Simulation summary

InZnPt₂Mg₂ in P4̄m2; HSE06 hybrid DFT; bulk modulus B: 86 GPa
InS in Fm3̄m, at 1.5 GPa; PET-MAD-S 1.6 (machine-learned potential); bulk modulus B: 58 GPa
TaGdS₄ in C2/c; SevenNet-0 (machine-learned potential); bulk modulus B: 56 GPa
AgGaCl3Br in P1; DFT (PBEsol); bulk modulus B: 6 GPa
Ga₂ScBaO₆ in R3̄; MACE-MPA-0 (machine-learned potential); bulk modulus B: 96 GPa
Mn2N in P-31m; r2SCAN meta-GGA; bulk modulus B: 213 GPa
Sn₄AgAuPd₄ in Pm; MACE-MPA-0 (machine-learned potential); bulk modulus B: 90 GPa
Zn₃Cd₂Te₂O₃ in P1; DFT (PBEsol); bulk modulus B: 80 GPa
CrMgRbF₆ in P312; DFT (PBEsol); bulk modulus B: 40 GPa
Cs2PdF6 in Fm-3m; PET-MAD-S 1.6 (machine-learned potential); bulk modulus B: 18 GPa
Hg₂Cd₂SeTe₃ in P1; PET-OMat-S (machine-learned potential); bulk modulus B: 35 GPa
Cr₂AlNaO₈ in C2/m; SevenNet-l3i5 (machine-learned potential); bulk modulus B: 37 GPa
Hf₃SiO in Cmcm; MACE-MPA-0 (machine-learned potential); bulk modulus B: 178 GPa
Ba₅As₂OTe in P4/mmm; r2SCAN meta-GGA; bulk modulus B: 37 GPa
AlIr₆Zr in P4/mmm; HSE06 hybrid DFT; bulk modulus B: 305 GPa
FeTiN in P4/nmm; SevenNet-l3i5 (machine-learned potential); bulk modulus B: 189 GPa
α-CO in P2₁3; r²SCAN+rVV10; bulk modulus B: 5 GPa; vs lab value: CO (P63/mmc): bulk modulus = 1.338 GPa (single crystal, 67.6 K, adiabatic)
Cd₃SbBr₃ in Pm; DFT (PBEsol); bulk modulus B: 11 GPa
Cu9Hg2Ge in P4/mmm, on the lattice of Cu9Zn2Ge; MACE-MPA-0 (machine-learned potential); bulk modulus B: 187 GPa
Pd₅Ni in C2/m; MACE-MPA-0 (machine-learned potential); bulk modulus B: 153 GPa
GaCr₇ in I4/mmm; DFT (PBEsol) (remark: doubtful); bulk modulus B: 135 GPa
AlLa₄SiNO₈ in P2₁/c; HSE06 hybrid DFT; bulk modulus B: 121 GPa
Zr₈Y in P6/mmm; MACE-MPA-0 (machine-learned potential); bulk modulus B: 87 GPa
CoTi in Pnma; r2SCAN meta-GGA; bulk modulus B: 172 GPa; vs lab value: CoTi (Pm-3m): bulk modulus = 154 GPa